According to PET-OMat-S (machine-learned potential), YCu4Al8 (I4/mmm, tetragonal) has a ΔEf of -0.32 eV per atom.
At the revTPSS level, CdGeSe2 (P-6m2, hexagonal) shows a computed band-gap energy of 0.00 eV.
At the rSCAN level, CaZnF4 (P4/mmm, tetragonal) (remark: doubtful: it includes the strain energy of another functional's geometry) shows a ΔEf of -3.30 eV per atom.
According to DFT-PBEsol, ZrTaNb2N4 (P4/mmm, tetragonal) (fixed TiTaNb2N4 cell) has a DOS within ~0.2 eV of EF of 0.410 states/eV per atom.
At the PET-OMat-S+D3(BJ) (machine-learned potential) level, Sb4Se3Te3 (P-1, triclinic) shows a V/N of 29.1 Å3/atom.
According to HSE03, an atomically thin sheet of Pt2SSe3 has a computed band-gap energy of 1.94 eV.
According to CHGNet 0.3.0 (machine-learned potential), K2CoPdF6 (P4/mmm, tetragonal) has a V/N of 15.2 Å3/atom.
At the DFT-PBE level, YAlN2 (Ima2, orthorhombic) shows a reciprocal of the direction-averaged inverse hole effective mass of 2.582 m0 and an energy relative to the ordered R3m structure of -18.96 meV per atom.
At the DFT-PBE level, TaNb3V2N6 (P3m1, trigonal) (+0.75% (0001) biaxial strain) shows a V/N of 10.4 Å3/atom.
At the DFT-PBE level, Fe2PdZn (Pmm2, orthorhombic) shows a V/N of 15.5 Å3/atom.
According to PET-OMat-S (machine-learned potential), PbFCl (F-43m, cubic) has a V/N of 24.1 Å3/atom. As measured, PbFCl (P4/nmm) has a volume of 20.31 Å³/atom (diffraction).
According to MACE-MPA-0 (machine-learned potential), FeSb2 (I4/mcm, tetragonal) (-1% [001] uniaxial strain) has an energy relative to the unstrained structure of 0.633 meV per atom and an applied uniaxial stress (σ > 0 for tension) of -1.005 GPa.
At the PBE+U level, EuNi2Ga (Pnma) shows a net magnetization of 1.75 μ_B/atom.
According to CHGNet 0.3.0 (machine-learned potential), Na2FBr (Pmmn, orthorhombic) (-0.8% (100) biaxial strain) has a V/N of 20.3 Å3/atom.
According to SevenNet-l3i5 (machine-learned potential), fcc Cu has a relative energy vs. the P63/mmc polymorph of 0.23 meV per atom.
According to DFT-PBE, ScNb2VB4 (Pm, monoclinic) has a V/N of 11.2 Å3/atom.
According to DFT-PBEsol, Ba2FeNbO6 (P4/mmm, tetragonal) (P4/mmm configuration, 67% heteroatomic pairs) has a net magnetization of 0.43 μ_B/atom.
According to DFT-PBEsol, rocksalt SiC has a DOS within ~0.2 eV of EF of 0.139 states/eV per atom and a relative energy vs. the P3m1 polymorph of 656.8 meV per atom.
At the DFT (r2SCAN) level, rutile VO2 (P42/mnm, tetragonal) (remark: without LO-TO splitting) shows an ω_max(Γ) of 645 1/cm. As measured, VO2 (low-temperature phase, P21/c) has a highest zone-centre phonon of 710 cm⁻¹ (infrared-active, E perpendicular to a_m, infrared spectroscopy).
At the DFT (LDA) level, orthorhombic tridymite (SiO2) (C2221, orthorhombic) (+2% [010] uniaxial strain) shows an energy relative to the unstrained structure of 1.309 meV per atom and an applied uniaxial stress (σ > 0 for tension) of 1.641 GPa.
According to DFT-PBEsol, SrCaHfZrO6 (F-43m) (at 3 GPa) has a V/N of 13.5 Å3/atom.
According to DFT-PBE, LaLuTa2O8 (C2, monoclinic) (+2% (001) biaxial strain) has a V/N of 13.3 Å3/atom.
At the DFT (LDA) level, ZnGeN2 (R3m, rhombohedral) shows a V/N of 11.3 Å3/atom. In experiments on ZnGeN2 (Pna21), the volume is 11.40 Å³/atom (diffraction).
According to PBE+D3(BJ), In2Ga2Se3Te (P3m1, trigonal) has a ΔEf of -0.44 eV per atom.